Calculated properties

formula; space group; method; magnetization M [μB per atom]; measured
MnFe6P4; P-6m2; r²SCAN; 1.19; -
UAsTe; P4/nmm; r2SCAN+rVV10; 0.84; UAsTe (I4/mmm): saturation moment per atom 0.43 μB (magnetization)
La₂MgGa; P4/mmm; r²SCAN; 0.04; -
gadolinium oxyselenide; P6₃/mmc; r²SCAN; 0.00; -
Rh₂CrGe; P4/mmm; r²SCAN; 0.00; -
NiIr₂O₆; P321; r2SCAN+U; 0.19; -
Eu₃Pd₄As₄; Pmmm; r²SCAN; 0.00; -
Mn₁₁Fe(PO₄)₁₂; Pm; r2SCAN+U; 0.01; -